Computed values

Within PBE+D3(BJ), a sheet of Sb2Te3 (space group R-3m) (thickness 1 layer) is found to have a cleavage energy of 0.5 J/m2.

Within DFT-PBEsol, a neutral N interstitial (N_{i}) in SnCu4Mg (space group F-43m) (24-atom simulation cell, with respect to the elemental phases) is found to have a formation energy of 2.1 eV.

Within DFT-PBEsol, PbGeCSi (space group P3m1) is found to have a volume of 20 Å³/atom.

Within DFT (LDA), a Si atom occupying a P lattice site (Si_{P}) in SnMg2PCl3 (space group P4/mmm) (sublattice concentration 1/4) is found to have a density of states within about 0.4 eV of the Fermi level of 0.100 states/eV per atom.

Within LDA+U, InCr3O4Cl4 (space group Pmm2) is found to have a net magnetic moment of 0.8 μB/atom.

Within DFT-PBEsol, a neutral C interstitial (C_{i}) in Au2Ba3 (space group R-3) (30 atoms per supercell) is found to have a largest shift of a host atom of 0.324 Å.

Within DFT-HSE06, a (11-20)-oriented AgYF4 surface (space group R-3m) (thickness t = 7.9 Å) is found to have a calculated smallest direct gap of 4.738 eV.

A sheet of TaCrTe4 (space group Pmn2_1) (2-layer-thick film) was studied in rev-vdW-DF2, where its net magnetic moment equals 0.5 μB/atom.

Within PET-OMat-S (machine-learned potential), WK2Br5Cl (space group I4mm) is found to have a formation energy of -1.2 eV/atom.

MoGeSi (space group I4mm) was studied in r2SCAN+SOC, where its density of states within about 0.4 eV of the Fermi level equals 0.131 states/eV per atom.

Within DFT-r2SCAN, a neutral vacancy on the Ti sublattice (V_{Ti}) (8-fold site) in Ti5Ge3 (space group P6_3/mcm) (32 atoms per supercell) is found to have a density of states within about 0.4 eV of the Fermi level of 0.701 states/eV per atom.

Within HSE06@PBE, a (001)-oriented rock salt PbS surface (thickness t = 14.8 Å) is found to have an ionization energy of 4.6 eV. In the lab, PbS (Fm-3m) shows an ionisation energy of 5 eV (photoemission threshold).

Within DFT-r2SCAN, PtBaP (space group P2_13) is found to have a density of states within about 0.4 eV of the Fermi level of 0.378 states/eV per atom.

Within rev-vdW-DF2, Ge2Bi2Se5 (space group P-3m1) is found to have a formation energy of -0.3 eV/atom.

Pb12S10TeSe (space group C2/m) was studied in DFT-PBE, where its volume equals 28 Å³/atom.

Within DFT-PBEsol, SnSi2GeO8 (space group Pmmm) is found to have a mean distance from Ge to its 6 nearest neighbours of 1.882 Å.

Within PW91, W2CuLi2O8 (space group P-1) is found to have a net magnetic moment of 0.1 μB/atom.

Within DFT-PBEsol, a neutral In vacancy in a sheet of BiInSe3 (35-atom cell) (remark: doubtful) is found to have a work function of 5.8 eV.

a (11-20)-oriented SnGe2SeTe2 surface (space group P3m1) (thickness t = 6.2 Å) was studied in DFT-HSE06, where its calculated smallest direct gap equals 0.836 eV.

C substituting for N (site 4 of 6) in Y3ScIn4Al4N12 (space group P3m1) (1 in 12) was studied in DFT (LDA) (remark: doubtful), where its net spin moment of the cell equals 0.455 μB and its largest spin moment on one atom equals 0.104 μB.

Within DFT (LDA), a sheet of alpha-SnSe (3-layer-thick film) is found to have a calculated band gap of 0.7 eV. Experiment gives SnSe (alpha phase monolayer, staggered black-phosphorus type, Pnma) a band gap of 2.12 eV (monolayer, film, 4.2 K, scanning tunneling spectroscopy).

Within DFT-r2SCAN, ordered Ge1.5Si1.5N4 (space group Pm) (remark: doubtful: it includes the strain energy of another functional's geometry) is found to have a formation energy of -0.7 eV/atom.

a (100)-oriented ordered In0.8Ga0.2P surface (space group Imm2) (thickness t = 6.1 Å) was studied in optB88-vdW, where its electron affinity equals 4.7 eV.

Within r2SCAN+D3(BJ), a sheet of Sn2ZrS6 (space group C2/m) (2-layer-thick film) is found to have a mean electron effective mass of 1.07 m_e.

Within AM05, a (0001)-oriented α-La surface (thickness t = 9.1 Å) is found to have a work function of 2.3 eV. In the lab, La (P63/mmc) shows a work function of 3.3 eV (value at 0 K).

Within PET-OMAD-S (machine-learned potential), KGeI3 (space group R3m) is found to have a volume of 40 Å³/atom.

ordered Zr0.5Ti0.5Si (space group Pmn2_1) was studied in PET-OMat-S (machine-learned potential) (remark: without LO-TO splitting), where its highest zone-center phonon frequency equals 410 cm-1.

A Ge atom occupying an Al lattice site (Ge_{Al}) (next to 3 Al and 11 Li) in Al4Li5 (space group C2/m) (sublattice concentration 1/32) was studied in PET-MAD-S 1.6 (machine-learned potential), where its substitution energy equals -0.4 eV.

Within PBE+rVV10L, a Fe atom occupying a Co lattice site (Fe_{Co}) (next to 6 Si and 2 Zr) in Ni2Co2Zr3Si5 (space group Pmm2) (sublattice concentration 1/4) (remark: doubtful: the average over energy may be far from the value at the Fermi level itself, and can even change the other way) is found to have a density of states within about 0.4 eV of the Fermi level of 0.404 states/eV per atom.

Within DFT-r2SCAN, a neutral Ti vacancy (site 2 of 7) in HfTi7Si8 (space group Pm) (32-atom cell) is found to have a density of states within about 0.4 eV of the Fermi level of 0.429 states/eV per atom.

Within DFT-r2SCAN, a neutral Ni vacancy in LiAlNi4Se8 (space group I-4m2) (28-atom cell) is found to have a density of states within about 0.4 eV of the Fermi level of 0.625 states/eV per atom.

A Mn atom occupying a Cu lattice site (Mn_{Cu}) (next to 1 Au, 1 Cu and 6 Sn) in Sn4Cu3Au (space group P-3m1) (sublattice concentration 1/12) was studied in PET-OMat-S (machine-learned potential), where its substitution energy equals 0.4 eV.